With r²SCAN+rVV10, quasi-harmonic to first order, we obtain for SbSiTe₃ (#148) a mean linear thermal expansion at 300 K by r2SCAN of 11.9 10⁻⁶/K, a mean linear thermal expansion from 300 to 1000 K by r2SCAN of 12.1 10⁻⁶/K, a mean Grüneisen parameter at 300 K by r2SCAN of 0.63, a thermal pressure coefficient at 300 K by r2SCAN of 0.76 MPa/K, a thermal expansion along a at 300 K by r2SCAN of 10.1 10⁻⁶/K and a thermal expansion along b at 300 K by r2SCAN of 10.1 10⁻⁶/K. Calculations on PrGeBi (#63) with r²SCAN+rVV10, quasi-harmonic to first order yield a mean linear thermal expansion at 300 K by r2SCAN of 12.1 10⁻⁶/K, a mean linear thermal expansion from 300 to 1000 K by r2SCAN of 12.4 10⁻⁶/K, a mean Grüneisen parameter at 300 K by r2SCAN of 1.59 and a thermal pressure coefficient at 300 K by r2SCAN of 2.35 MPa/K. Calculations on TaW₃ intermetallic (#71) with r²SCAN, quasi-harmonic to first order yield a mean linear thermal expansion at 300 K by r2SCAN of 4.6 10⁻⁶/K, a mean linear thermal expansion from 300 to 1000 K by r2SCAN of 4.8 10⁻⁶/K, a mean Grüneisen parameter at 300 K by r2SCAN of 1.64 and a thermal pressure coefficient at 300 K by r2SCAN of 3.99 MPa/K. Calculations on Ti2InN (P63/mmc) with r²SCAN+rVV10, quasi-harmonic to first order yield a mean linear thermal expansion at 300 K by r2SCAN of 8.7 10⁻⁶/K, a mean linear thermal expansion from 300 to 1000 K by r2SCAN of 10.0 10⁻⁶/K, a mean Grüneisen parameter at 300 K by r2SCAN of 1.60 and a thermal pressure coefficient at 300 K by r2SCAN of 3.91 MPa/K. Calculations on BaGe₄O₉ (#150) with r²SCAN, quasi-harmonic to first order yield a mean linear thermal expansion at 300 K by r2SCAN of 5.2 10⁻⁶/K, a mean linear thermal expansion from 300 to 1000 K by r2SCAN of 6.4 10⁻⁶/K, a mean Grüneisen parameter at 300 K by r2SCAN of 0.67 and a thermal pressure coefficient at 300 K by r2SCAN of 1.50 MPa/K. Calculations on ZrMoN (P4/nmm) with r²SCAN, quasi-harmonic to first order yield a mean linear thermal expansion at 300 K by r2SCAN of 5.9 10⁻⁶/K, a mean linear thermal expansion from 300 to 1000 K by r2SCAN of 6.7 10⁻⁶/K, a mean Grüneisen parameter at 300 K by r2SCAN of 1.72 and a thermal pressure coefficient at 300 K by r2SCAN of 4.44 MPa/K. With r²SCAN, quasi-harmonic to first order, we obtain for Sr2Zn5Ga3 (P4mm) a mean linear thermal expansion at 300 K by r2SCAN of 19.7 10⁻⁶/K, a mean Grüneisen parameter at 300 K by r2SCAN of 1.71 and a thermal pressure coefficient at 300 K by r2SCAN of 3.43 MPa/K. With r²SCAN, quasi-harmonic to first order, we obtain for La6UO12 (R-3) a mean linear thermal expansion at 300 K by r2SCAN of 8.9 10⁻⁶/K, a mean linear thermal expansion from 300 to 1000 K by r2SCAN of 9.8 10⁻⁶/K, a mean Grüneisen parameter at 300 K by r2SCAN of 1.59 and a thermal pressure coefficient at 300 K by r2SCAN of 3.33 MPa/K. Calculations on wurtz-stannite Cu₂CdSiSe₄ with r²SCAN+rVV10, quasi-harmonic to first order yield a mean linear thermal expansion at 300 K by r2SCAN of 9.1 10⁻⁶/K, a mean linear thermal expansion from 300 to 1000 K by r2SCAN of 9.7 10⁻⁶/K, a mean Grüneisen parameter at 300 K by r2SCAN of 1.07 and a thermal pressure coefficient at 300 K by r2SCAN of 1.87 MPa/K. In the lab, Y3GaO6 (Cmc21) shows a linear thermal expansion coefficient of 10.7 10⁻⁶/K (polycrystal, 69.98% dense, 295 to 1273 K, dilatometry). Calculations on yttrium gallium oxide (Y₃GaO₆) (#36) with r²SCAN, quasi-harmonic to first order yield a mean linear thermal expansion at 300 K by r2SCAN of 8.5 10⁻⁶/K, a mean linear thermal expansion from 300 to 1000 K by r2SCAN of 9.8 10⁻⁶/K, a mean Grüneisen parameter at 300 K by r2SCAN of 1.52 and a thermal pressure coefficient at 300 K by r2SCAN of 3.73 MPa/K. With r²SCAN, quasi-harmonic to first order, we obtain for MnCo intermetallic (#221) a mean linear thermal expansion at 300 K by r2SCAN of 9.0 10⁻⁶/K, a mean linear thermal expansion from 300 to 1000 K by r2SCAN of 9.9 10⁻⁶/K, a mean Grüneisen parameter at 300 K by r2SCAN of 1.62 and a thermal pressure coefficient at 300 K by r2SCAN of 5.34 MPa/K. Calculations on mercury beryllium sulfide (HgBeS₂) (#122) with r²SCAN, quasi-harmonic to first order yield a mean linear thermal expansion at 300 K by r2SCAN of 8.1 10⁻⁶/K, a mean linear thermal expansion from 300 to 1000 K by r2SCAN of 9.5 10⁻⁶/K, a mean Grüneisen parameter at 300 K by r2SCAN of 0.98 and a thermal pressure coefficient at 300 K by r2SCAN of 1.79 MPa/K. With r²SCAN, quasi-harmonic to first order, we obtain for ordered Ga₀.₇₅Al₀.₂₅N (#6) a mean linear thermal expansion at 300 K by r2SCAN of 3.6 10⁻⁶/K, a mean linear thermal expansion from 300 to 1000 K by r2SCAN of 5.3 10⁻⁶/K, a mean Grüneisen parameter at 300 K by r2SCAN of 0.85 and a thermal pressure coefficient at 300 K by r2SCAN of 2.14 MPa/K. With r²SCAN, quasi-harmonic to first order, we obtain for scandium germanide (Sc₅Ge₃) (#193) a mean linear thermal expansion at 300 K by r2SCAN of 10.6 10⁻⁶/K, a mean linear thermal expansion from 300 to 1000 K by r2SCAN of 11.3 10⁻⁶/K, a mean Grüneisen parameter at 300 K by r2SCAN of 1.42, a thermal pressure coefficient at 300 K by r2SCAN of 2.77 MPa/K, a thermal expansion along a at 300 K by r2SCAN of 9.0 10⁻⁶/K and a thermal expansion along b at 300 K by r2SCAN of 9.0 10⁻⁶/K. Calculations on zirconium molybdenum carbide (Zr₂Mo₂C₃) (#12) with r²SCAN, quasi-harmonic to first order yield a mean linear thermal expansion at 300 K by r2SCAN of 5.3 10⁻⁶/K, a mean linear thermal expansion from 300 to 1000 K by r2SCAN of 6.4 10⁻⁶/K, a mean Grüneisen parameter at 300 K by r2SCAN of 1.35 and a thermal pressure coefficient at 300 K by r2SCAN of 3.26 MPa/K. With r²SCAN, quasi-harmonic to first order, we obtain for FeB-type HfSi (Pnma) a mean linear thermal expansion at 300 K by r2SCAN of 7.5 10⁻⁶/K, a mean linear thermal expansion from 300 to 1000 K by r2SCAN of 8.1 10⁻⁶/K, a mean Grüneisen parameter at 300 K by r2SCAN of 1.61 and a thermal pressure coefficient at 300 K by r2SCAN of 3.49 MPa/K. With r²SCAN+rVV10, quasi-harmonic to first order, we obtain for sodium calcium aluminum fluoride (Na₂Ca₃Al₂F₁₄) (#199) a mean linear thermal expansion at 300 K by r2SCAN of 18.4 10⁻⁶/K, a mean Grüneisen parameter at 300 K by r2SCAN of 1.27 and a thermal pressure coefficient at 300 K by r2SCAN of 3.44 MPa/K. As measured, LiNbO3 (R3c) has a linear thermal expansion coefficient of 11.1 10⁻⁶/K (polycrystal, 293 K) and a linear thermal expansion coefficient of 17.18 10⁻⁶/K (in the basal plane, 303.15 to 767.15 K). With r²SCAN, quasi-harmonic to first order, we obtain for rhombohedral LiNbO₃ (#161) a mean linear thermal expansion at 300 K by r2SCAN of 13.0 10⁻⁶/K, a mean linear thermal expansion from 300 to 1000 K by r2SCAN of 15.0 10⁻⁶/K, a mean Grüneisen parameter at 300 K by r2SCAN of 1.46, a thermal pressure coefficient at 300 K by r2SCAN of 4.31 MPa/K, a thermal expansion along a at 300 K by r2SCAN of 16.5 10⁻⁶/K and a thermal expansion along b at 300 K by r2SCAN of 16.5 10⁻⁶/K. Calculations on calcium hafnium oxide (Ca₂HfO₄) (#55) with r²SCAN+rVV10, quasi-harmonic to first order yield a mean linear thermal expansion at 300 K by r2SCAN of 9.3 10⁻⁶/K, a mean linear thermal expansion from 300 to 1000 K by r2SCAN of 10.6 10⁻⁶/K, a mean Grüneisen parameter at 300 K by r2SCAN of 1.47, a thermal pressure coefficient at 300 K by r2SCAN of 3.74 MPa/K, a thermal expansion along a at 300 K by r2SCAN of 9.9 10⁻⁶/K and a thermal expansion along b at 300 K by r2SCAN of 9.8 10⁻⁶/K. Calculations on magnesium titanium nitride (MgTi₄N₅) (#71) with r²SCAN+rVV10, quasi-harmonic to first order yield a mean linear thermal expansion at 300 K by r2SCAN of 7.5 10⁻⁶/K, a mean linear thermal expansion from 300 to 1000 K by r2SCAN of 9.3 10⁻⁶/K, a mean Grüneisen parameter at 300 K by r2SCAN of 1.86 and a thermal pressure coefficient at 300 K by r2SCAN of 5.97 MPa/K. With r²SCAN, quasi-harmonic to first order, we obtain for titanium vanadium nitride (TiVN) (#129) a mean linear thermal expansion at 300 K by r2SCAN of 5.9 10⁻⁶/K, a mean linear thermal expansion from 300 to 1000 K by r2SCAN of 7.2 10⁻⁶/K, a mean Grüneisen parameter at 300 K by r2SCAN of 1.42, a thermal pressure coefficient at 300 K by r2SCAN of 4.19 MPa/K, a thermal expansion along a at 300 K by r2SCAN of 4.7 10⁻⁶/K and a thermal expansion along b at 300 K by r2SCAN of 4.7 10⁻⁶/K. With r²SCAN, quasi-harmonic to first order, we obtain for scandium hafnium nitride (ScHf₂N₃) (#164) a mean linear thermal expansion at 300 K by r2SCAN of 6.7 10⁻⁶/K, a mean linear thermal expansion from 300 to 1000 K by r2SCAN of 7.9 10⁻⁶/K, a mean Grüneisen parameter at 300 K by r2SCAN of 1.76 and a thermal pressure coefficient at 300 K by r2SCAN of 4.97 MPa/K. Calculations on Zr₅Sn₃ intermetallic (#193) with r²SCAN+rVV10, quasi-harmonic to first order yield a mean linear thermal expansion at 300 K by r2SCAN of 8.0 10⁻⁶/K, a mean linear thermal expansion from 300 to 1000 K by r2SCAN of 8.3 10⁻⁶/K, a mean Grüneisen parameter at 300 K by r2SCAN of 1.51 and a thermal pressure coefficient at 300 K by r2SCAN of 2.68 MPa/K. Calculations on zirconium niobium carbide (Zr₃NbC₄) (#166) with r²SCAN, quasi-harmonic to first order yield a mean linear thermal expansion at 300 K by r2SCAN of 6.2 10⁻⁶/K, a mean linear thermal expansion from 300 to 1000 K by r2SCAN of 7.3 10⁻⁶/K, a mean Grüneisen parameter at 300 K by r2SCAN of 1.83 and a thermal pressure coefficient at 300 K by r2SCAN of 4.58 MPa/K. Calculations on Ni2TiO4 (Fd-3m) with r²SCAN, quasi-harmonic to first order yield a mean linear thermal expansion at 300 K by r2SCAN of 6.3 10⁻⁶/K, a mean linear thermal expansion from 300 to 1000 K by r2SCAN of 7.7 10⁻⁶/K, a mean Grüneisen parameter at 300 K by r2SCAN of 1.19 and a thermal pressure coefficient at 300 K by r2SCAN of 3.67 MPa/K. With r²SCAN, quasi-harmonic to first order, we obtain for hafnium selenide (Hf₂Se) (#194) a mean linear thermal expansion at 300 K by r2SCAN of 7.4 10⁻⁶/K, a mean linear thermal expansion from 300 to 1000 K by r2SCAN of 7.7 10⁻⁶/K, a mean Grüneisen parameter at 300 K by r2SCAN of 1.41 and a thermal pressure coefficient at 300 K by r2SCAN of 2.70 MPa/K. In the lab, HfC (Fm-3m) shows a linear thermal expansion coefficient of 6.6 10⁻⁶/K (mean). With r²SCAN, quasi-harmonic to first order, we obtain for rock-salt HfC (Fm-3m) a mean linear thermal expansion at 300 K by r2SCAN of 5.6 10⁻⁶/K, a mean linear thermal expansion from 300 to 1000 K by r2SCAN of 6.6 10⁻⁶/K, a mean Grüneisen parameter at 300 K by r2SCAN of 1.61 and a thermal pressure coefficient at 300 K by r2SCAN of 4.05 MPa/K. Calculations on Sc₂Fe₃Ir intermetallic (#166) with r²SCAN, quasi-harmonic to first order yield a mean linear thermal expansion at 300 K by r2SCAN of 8.3 10⁻⁶/K, a mean linear thermal expansion from 300 to 1000 K by r2SCAN of 8.7 10⁻⁶/K, a mean Grüneisen parameter at 300 K by r2SCAN of 1.40 and a thermal pressure coefficient at 300 K by r2SCAN of 3.53 MPa/K. Experiment gives LuVO4 (I41/amd) a linear thermal expansion coefficient of 6.34 10⁻⁶/K (zircon, 298 to 1273 K, average over axes, high-temperature XRD) and a linear thermal expansion coefficient of 3.6 10⁻⁶/K (in the basal plane, 298 to 1273 K, high-temperature powder XRD). Calculations on zircon-type LuVO₄ with r²SCAN, quasi-harmonic to first order yield a mean linear thermal expansion at 300 K by r2SCAN of 3.8 10⁻⁶/K, a mean linear thermal expansion from 300 to 1000 K by r2SCAN of 4.8 10⁻⁶/K, a mean Grüneisen parameter at 300 K by r2SCAN of 0.70, a thermal pressure coefficient at 300 K by r2SCAN of 1.67 MPa/K, a thermal expansion along a at 300 K by r2SCAN of 1.2 10⁻⁶/K and a thermal expansion along b at 300 K by r2SCAN of 1.2 10⁻⁶/K. With r²SCAN, quasi-harmonic to first order, we obtain for Y₃In₂Ga₃O₁₂ garnet a mean linear thermal expansion at 300 K by r2SCAN of 7.2 10⁻⁶/K, a mean linear thermal expansion from 300 to 1000 K by r2SCAN of 8.5 10⁻⁶/K, a mean Grüneisen parameter at 300 K by r2SCAN of 1.32 and a thermal pressure coefficient at 300 K by r2SCAN of 3.40 MPa/K. With r²SCAN+rVV10, quasi-harmonic to first order, we obtain for lanthanum gold antimonide (La₂Au₃Sb) (#25) a mean linear thermal expansion at 300 K by r2SCAN of 12.1 10⁻⁶/K, a mean linear thermal expansion from 300 to 1000 K by r2SCAN of 12.1 10⁻⁶/K, a mean Grüneisen parameter at 300 K by r2SCAN of 1.68 and a thermal pressure coefficient at 300 K by r2SCAN of 2.73 MPa/K. In experiments on Cu2GeSe3 (Imm2), the linear thermal expansion coefficient is 8.4 10⁻⁶/K (300 K). With r²SCAN, quasi-harmonic to first order, we obtain for orthorhombic Cu₂GeSe₃ a mean linear thermal expansion at 300 K by r2SCAN of 11.2 10⁻⁶/K, a mean linear thermal expansion from 300 to 1000 K by r2SCAN of 11.9 10⁻⁶/K, a mean Grüneisen parameter at 300 K by r2SCAN of 1.22 and a thermal pressure coefficient at 300 K by r2SCAN of 2.23 MPa/K.